- tantalum disulfide, 2D form: DFT (PBEsol) (remark: without LO-TO splitting) highest optical phonon frequency at Γ 394 cm^-1
- LiCu₂SbI₆ (space group P4/m): DFT (PBE) crystal density 4.420 g/cc, mean nearest-neighbour (NN) spacing 2.971 angstrom, a-axis lattice constant 8.366 angstrom, cell parameter along the c axis 5.460 angstrom, average distance from the Cu site to its 4 nearest neighbors 3.277 angstrom
- MnLiCs<sub>2</sub>C<sub>6</sub>N<sub>6</sub> (space group No. 225), -3% uniaxial strain along [110]: SevenNet-0 (machine-learned potential) mean atomic volume 19 A^3/atom [expt.: unstrained MnLiCs2C6N6 (Fm-3m): volume 18.96 Å³/atom (diffraction)]
- Mg<sub>2</sub>AsI (space group No. 160), -1.5% biaxial strain in the (0001) plane: DFT (PBEsol) lowest optical phonon frequency at Γ (imaginary shown as negative) 37.71 cm^-1
- AuAlSe2 (space group R3m): PET-OMat-S (machine-learned potential) lowest optical phonon frequency at Γ (imaginary shown as negative) 41.57 cm^-1
- lanthanum oxyfluoride (space group No. 216): GW (G0W0 from PBE) computed minimum vertical band gap 7.255 eV
- Pd3In3Sn2 (space group R3m), at 2 GPa: PET-MAD-S 1.6 (machine-learned potential) mean atomic volume 21 A^3/atom
- Sn<sub>3</sub>Se<sub>4</sub>Te<sub>2</sub> (space group No. 156): optB88-vdW electronic density of states near the Fermi level (within about 0.2 eV) 0.335 states/eV per atom
- gamma-titanium aluminide: DFT (r2SCAN) mean atomic volume 16 A^3/atom
- ZrGeSi<sub>2</sub>O<sub>8</sub> (space group No. 5), -1.5% biaxial strain in the (100) plane: GLLB-SC CBM effective mass 0.77 m₀
- B11 CuTi, +2.25% biaxial strain in the (001) plane: DFT (LDA) electronic density of states near the Fermi level (within about 0.2 eV) 0.617 states/eV per atom, mean magnitude of the group velocity on the Fermi surface 3.755 10⁵ m/s, total energy per atom referenced to zero strain 8.388 meV atom⁻¹, mean in-plane stress σ<sub>∥</sub> (positive = tensile) 4.463 GPa
- Al<sub>2</sub>Y<sub>3</sub>BN<sub>6</sub> (space group No. 156): PET-OMAD-S (machine-learned potential) E<sub>form</sub> -1.0 eV/atom
- 4H-silicon carbide (space group No. 186), +2% biaxial strain in the (11-20) plane: DFT (PBE) total energy per atom referenced to zero strain 13.48 meV atom⁻¹, mean in-plane stress σ<sub>∥</sub> (positive = tensile) 10.07 GPa
- niobium monoxide (space group No. 221), +2% biaxial strain in the (001) plane: DFT (PBE) electronic density of states near the Fermi level (within about 0.2 eV) 0.424 states/eV per atom, total energy per atom referenced to zero strain 16.89 meV atom⁻¹, mean in-plane stress σ<sub>∥</sub> (positive = tensile) 10.29 GPa
- InSc<sub>3</sub>Y<sub>2</sub>Sb<sub>6</sub> (space group No. 8): PET-OMat-S (machine-learned potential) polycrystalline shear modulus in the Voigt-Reuss-Hill approximation 22.90 GPa, modulus of elasticity (Hill average) 60.46 GPa
- orthorhombic antimony selenide (space group No. 62), -1.5% biaxial strain in the (100) plane: rev-vdW-DF2 mean atomic volume 27 A^3/atom [expt.: unstrained Sb2Se3 (Pnma): volume 26.92 Å³/atom (diffraction)]
- MgHgSeTe (space group No. 160): MACE-MPA-0 (machine-learned potential) compression modulus 37 GPa
- CdAgZn2 (space group Fm-3m): DFT (PBEsol) crystal density 9.102 g/cc, mean nearest-neighbour (NN) spacing 2.750 angstrom, a-axis lattice constant 6.351 angstrom, average distance from the Cd site to its 8 nearest neighbors 2.750 angstrom
- Sb<sub>2</sub>CS (space group No. 160): DFT (PBEsol) electronic density of states near the Fermi level (within about 0.2 eV) 0.287 states/eV per atom, mean magnitude of the group velocity on the Fermi surface 7.724 10⁵ m/s
- Al<sub>3</sub>NSb<sub>2</sub> (space group No. 156), -3.6% biaxial strain in the (0001) plane, other dimensions held: DFT (PBE) mean nearest-neighbour (NN) spacing 2.273 angstrom, shortest bond length from N to its first coordination sphere 1.859 angstrom, largest N–ligand distance in the first coordination shell 1.859 angstrom
- Ga3AlP3As (space group Cm), -1.5% biaxial strain in the (010) plane: DFT (PBE) total energy per atom referenced to zero strain 5.104 meV atom⁻¹, mean in-plane stress σ<sub>∥</sub> (positive = tensile) -2.523 GPa
- InAg<sub>2</sub> (space group No. 194): DFT (PBE) electronic density of states near the Fermi level (within about 0.2 eV) 0.257 states/eV per atom
- ZrHfPbBaO<sub>6</sub> (space group No. 82): DFT (LDA) (remark: doubtful: it includes the strain energy of another functional's geometry) E<sub>form</sub> -3.3 eV/atom
- WZrS<sub>2</sub> (space group No. 25): DFT (r2SCAN) computed band gap 0.0 eV